Calculations on La3TiAl2O9 (space group P4/mmm) with MACE-MPA-0 (machine-learned potential) yield an arithmetic mean of the Voigt and Reuss shear moduli of 109.9 GPa, a Hill-averaged Young's modulus of 278.4 GPa, an elastic modulus C11 of 338.0 GPa, an elastic modulus C12 of 132.2 GPa, an elastic modulus C13 of 136.8 GPa and an elastic modulus C33 of 306.2 GPa. Calculations on ordered PbZr0.5Ti0.5O3 (space group P4mm) with r2SCAN meta-GGA yield an arithmetic mean of the Voigt and Reuss shear moduli of 46.47 GPa, a Hill-averaged Young's modulus of 121.9 GPa, a relative energy vs. the Cm polymorph of -7.57 meV atom⁻¹, a Poisson's ratio (Voigt–Reuss–Hill average) of 0.311 and a longitudinal sound velocity v_l (polycrystalline) of 4.657 km s⁻¹. In experiments on PbZr0.5Ti0.5O3 (alloy), the shear modulus is 30 GPa (ceramic, sample possibly porous). With DFT (PBE), we obtain for ordered In1.5Al0.5O3 (space group R3) an arithmetic mean of the Voigt and Reuss shear moduli of 72.31 GPa, a Hill-averaged Young's modulus of 189.0 GPa, an elastic modulus C11 of 295.8 GPa, an elastic modulus C12 of 140.3 GPa and an elastic modulus C13 of 97.91 GPa. Calculations on Co2OS (space group P-6m2) with PET-OMat-S (machine-learned potential) (remark: doubtful: the cell is unstable against strain in DFT) yield an arithmetic mean of the Voigt and Reuss shear moduli of 23.89 GPa, a Hill-averaged Young's modulus of 65.94 GPa, an elastic modulus C11 of 148.6 GPa, an elastic modulus C12 of 69.99 GPa, an elastic modulus C13 of 46.49 GPa and an elastic modulus C33 of 205.6 GPa. With EAM (force field), we obtain for palladium (space group Fm-3m) an arithmetic mean of the Voigt and Reuss shear moduli of 49.38 GPa, a Hill-averaged Young's modulus of 136.6 GPa, an elastic modulus C11 of 232.8 GPa, an elastic modulus C12 of 175.7 GPa, an elastic modulus C44 of 71.29 GPa and a Poisson's ratio (Voigt–Reuss–Hill average) of 0.383. In the lab, it shows a shear modulus of 48 GPa (fcc, 293 K), a Young's modulus of 124 GPa (in tension), a C11 of 227.1 GPa (single crystal, 300 K), a C12 of 176 GPa (single crystal, 300 K), a C44 of 71.7 GPa (single crystal, 300 K, adiabatic) and a Poisson's ratio of 0.39 (296 K, annealed). With PET-OMat-S (machine-learned potential), we obtain for LaHf2Zr (space group Pmm2) an arithmetic mean of the Voigt and Reuss shear moduli of 32.91 GPa, a Hill-averaged Young's modulus of 84.35 GPa, a Poisson's ratio (Voigt–Reuss–Hill average) of 0.281, a longitudinal sound velocity v_l (polycrystalline) of 3.358 km s⁻¹, a transverse wave speed c_T in a polycrystalline solid of 1.852 km s⁻¹ and an elastic Debye temperature θ_D of 209.0 K. With MACE-MPA-0 (machine-learned potential), we obtain for GeSi4C (space group P3m1) an arithmetic mean of the Voigt and Reuss shear moduli of 33.93 GPa, a Hill-averaged Young's modulus of 89.82 GPa, an elastic modulus C11 of 114.6 GPa, an elastic modulus C12 of 54.42 GPa, an elastic modulus C13 of 64.70 GPa and an elastic modulus C33 of 193.2 GPa. With r2SCAN+D3(BJ), we obtain for wurtzite zinc selenide (space group P6_3mc) an arithmetic mean of the Voigt and Reuss shear moduli of 30.27 GPa, a Hill-averaged Young's modulus of 79.11 GPa, an elastic modulus C11 of 111.0 GPa, an elastic modulus C12 of 52.20 GPa and an elastic modulus C13 of 38.63 GPa. Experimentally, ZnSe (F-43m) has a shear modulus of 29.1 GPa. Experimentally, ZnSe (zincblende, F-43m) has a Young's modulus of 67 GPa. With PET-MAD-S 1.6 (machine-learned potential), we obtain for simple cubic antimony (under 0.5 GPa) an arithmetic mean of the Voigt and Reuss shear moduli of 26.40 GPa, a Hill-averaged Young's modulus of 68.30 GPa, an elastic modulus C11 of 133.5 GPa, an elastic modulus C12 of 16.01 GPa and an elastic modulus C44 of 14.41 GPa. Experiment gives Sb (R-3m) at ambient pressure a shear modulus of 19 GPa and a Young's modulus of 78 GPa (293 K). With PET-OMat-S (machine-learned potential), we obtain for Pd5CoGe3 (space group Amm2) an arithmetic mean of the Voigt and Reuss shear moduli of 39.91 GPa, a Hill-averaged Young's modulus of 110.1 GPa, a Poisson's ratio (Voigt–Reuss–Hill average) of 0.379, a longitudinal sound velocity v_l (polycrystalline) of 4.525 km s⁻¹, a transverse wave speed c_T in a polycrystalline solid of 1.994 km s⁻¹ and an elastic Debye temperature θ_D of 272.6 K. With r2SCAN meta-GGA, we obtain for MgCo2O4 (space group Fd-3m) (started as Fd-3m) an arithmetic mean of the Voigt and Reuss shear moduli of 83.56 GPa, a Hill-averaged Young's modulus of 222.0 GPa, a relative energy vs. the Pmmn polymorph of -72.69 meV atom⁻¹, a Poisson's ratio (Voigt–Reuss–Hill average) of 0.328 and a longitudinal sound velocity v_l (polycrystalline) of 7.937 km s⁻¹. With SevenNet-0 (machine-learned potential), we obtain for Sb2Al3As5 (space group R3m) an arithmetic mean of the Voigt and Reuss shear moduli of 7.33 GPa, a Hill-averaged Young's modulus of 20.72 GPa, an elastic modulus C11 of 76.47 GPa, an elastic modulus C12 of 36.24 GPa, an elastic modulus C13 of 23.80 GPa and an elastic modulus C33 of 52.29 GPa. With SevenNet-l3i5 (machine-learned potential), we obtain for CuSnZn2O4 (space group C2/m) an arithmetic mean of the Voigt and Reuss shear moduli of 28.24 GPa and a Hill-averaged Young's modulus of 74.27 GPa. With MACE-MPA-0 (machine-learned potential), we obtain for Mg2SnSiN4 (space group Aem2) an arithmetic mean of the Voigt and Reuss shear moduli of 67.69 GPa, a Hill-averaged Young's modulus of 173.6 GPa, a highest zone-center phonon frequency of the computed cell of 823.9 cm⁻¹, an E − E(I-4 ordering) of 37.60 meV atom⁻¹, a Poisson's ratio (Voigt–Reuss–Hill average) of 0.282 and a longitudinal sound velocity v_l (polycrystalline) of 7.349 km s⁻¹. With PET-OMat-S (machine-learned potential), we obtain for ordered GaP0.6As0.4 (space group Cm) an arithmetic mean of the Voigt and Reuss shear moduli of 44.16 GPa, a Hill-averaged Young's modulus of 109.0 GPa, a Poisson's ratio (Voigt–Reuss–Hill average) of 0.234, an empirical-model Hv of 6.669 GPa, a longitudinal sound velocity v_l (polycrystalline) of 5.332 km s⁻¹ and a transverse wave speed c_T in a polycrystalline solid of 3.144 km s⁻¹. Calculations on zinc blende aluminum nitride with DFT (PBE) yield an arithmetic mean of the Voigt and Reuss shear moduli of 121.2 GPa, a Hill-averaged Young's modulus of 300.8 GPa, an elastic modulus C11 of 282.3 GPa, an elastic modulus C12 of 148.7 GPa and an elastic modulus C44 of 180.6 GPa. When AlN (P63mc) is measured, the shear modulus is 137 GPa (ceramic, 298 K). When AlN (hexagonal, P63mc) is measured, the Young's modulus is 350 GPa (ceramic, approximate). With PET-OMat-S (machine-learned potential), we obtain for MgHfAs2 (space group I-42d) an arithmetic mean of the Voigt and Reuss shear moduli of 14.46 GPa, a Hill-averaged Young's modulus of 39.82 GPa, an elastic modulus C11 of 70.21 GPa, an elastic modulus C12 of 44.79 GPa, an elastic modulus C13 of 47.08 GPa and an elastic modulus C33 of 68.26 GPa. With PET-OMat-S (machine-learned potential), we obtain for Ba2TiTaO6 (space group P4/mmm) an arithmetic mean of the Voigt and Reuss shear moduli of 96.58 GPa, a Hill-averaged Young's modulus of 240.7 GPa, an elastic modulus C11 of 309.8 GPa, an elastic modulus C12 of 95.97 GPa, an elastic modulus C13 of 89.73 GPa and an elastic modulus C33 of 257.0 GPa. With MACE-MPA-0 (machine-learned potential), we obtain for Hf3Nb2Cr3N8 (space group Pm) an arithmetic mean of the Voigt and Reuss shear moduli of 90.16 GPa, a Hill-averaged Young's modulus of 238.6 GPa, a Poisson's ratio (Voigt–Reuss–Hill average) of 0.323, a longitudinal sound velocity v_l (polycrystalline) of 5.900 km s⁻¹, a transverse wave speed c_T in a polycrystalline solid of 3.016 km s⁻¹ and an elastic Debye temperature θ_D of 461.4 K. With SevenNet-l3i5 (machine-learned potential), we obtain for Pb2OF5 (space group C2/m) an arithmetic mean of the Voigt and Reuss shear moduli of 19.14 GPa, a Hill-averaged Young's modulus of 48.35 GPa, a Poisson's ratio (Voigt–Reuss–Hill average) of 0.263, a longitudinal sound velocity v_l (polycrystalline) of 3.047 km s⁻¹, a transverse wave speed c_T in a polycrystalline solid of 1.728 km s⁻¹ and an elastic Debye temperature θ_D of 222.4 K. Calculations on Ga5AlP5Sb (space group P3m1) with GFN1-xTB (tight binding) yield an arithmetic mean of the Voigt and Reuss shear moduli of 24.84 GPa, a Hill-averaged Young's modulus of 66.33 GPa, an elastic modulus C11 of 98.32 GPa, an elastic modulus C12 of 64.94 GPa, an elastic modulus C13 of 34.05 GPa and an elastic modulus C33 of 142.2 GPa. Calculations on SiGe11 (space group P3m1) with GFN1-xTB (tight binding) yield an arithmetic mean of the Voigt and Reuss shear moduli of 32.48 GPa, a Hill-averaged Young's modulus of 84.33 GPa, an elastic modulus C11 of 117.9 GPa, an elastic modulus C12 of 52.70 GPa, an elastic modulus C13 of 39.52 GPa and an elastic modulus C33 of 128.1 GPa. Calculations on CaZrB4C4 (space group P4/m) with MACE-MPA-0 (machine-learned potential) yield an arithmetic mean of the Voigt and Reuss shear moduli of 105.1 GPa, a Hill-averaged Young's modulus of 269.5 GPa, an elastic modulus C11 of 557.2 GPa, an elastic modulus C12 of 288.8 GPa, an elastic modulus C13 of 38.82 GPa and an elastic modulus C33 of 257.7 GPa. Calculations on ZnSn2CuO4 (space group P4mm) with SevenNet-l3i5 (machine-learned potential) yield an arithmetic mean of the Voigt and Reuss shear moduli of 22.31 GPa, a Hill-averaged Young's modulus of 61.04 GPa, a Poisson's ratio (Voigt–Reuss–Hill average) of 0.368, a longitudinal sound velocity v_l (polycrystalline) of 4.403 km s⁻¹, a transverse wave speed c_T in a polycrystalline solid of 2.013 km s⁻¹ and an elastic Debye temperature θ_D of 266.8 K.